GeSi in Imm2, No. 44 / PBE / volume per atom: 23 Å³/atom
hexagonal Gd2O3 in P-3m1, -3% uniaxial strain along [11-20] / MACE-MPA-0+D3(BJ) (machine-learned potential) / volume per atom: 14 Å³/atom [lab value: unstrained Gd2O3 (Ia-3): volume 15.70 Å³/atom (diffraction)]
ZnAl in Cm / PBE / volume per atom: 16 Å³/atom
Co₃Ge₂SiZr₃ in P6̄, No. 174 / RPBE (remark: doubtful) / volume per atom: 16 Å³/atom
CdZnO₂ (cadmium zinc oxide) in Pmn2₁, No. 31, Pm order with 50% unlike pairs / PBEsol / volume per atom: 14 Å³/atom
SSe₂TeZn₄ in Pm, No. 6, +0.75% biaxial strain in the (010) plane / PBEsol / volume per atom: 23 Å³/atom
FeOsBi₂I₂ (iron osmium bismuth iodide) in P2/m, No. 10, -1.5% biaxial strain in the (100) plane / SevenNet-0 (machine-learned potential) / volume per atom: 26 Å³/atom
wurtzite CdS, at 1 GPa / rev-vdW-DF2 / volume per atom: 26 Å³/atom [lab value: CdS (P63mc) at ambient pressure: volume 25.12 Å³/atom (diffraction)]
K2CaC2O6 in R-3m, +1.5% biaxial strain in the (0001) plane / LDA / volume per atom: 13 Å³/atom [lab value: unstrained K2CaC2O6 (R-3m): volume 13.76 Å³/atom (diffraction)]
Co₂GePt₂Si₃ in Pm, No. 6 / revPBE / volume per atom: 14 Å³/atom
Au-Al compound Au₃Al in Pm3̄m, No. 221 / PBE / volume per atom: 17 Å³/atom
Sc₃TaO₇ (scandium tantalum oxide) in C222₁, No. 20, +2% biaxial strain in the (001) plane / MACE-MPA-0 (machine-learned potential) / volume per atom: 12 Å³/atom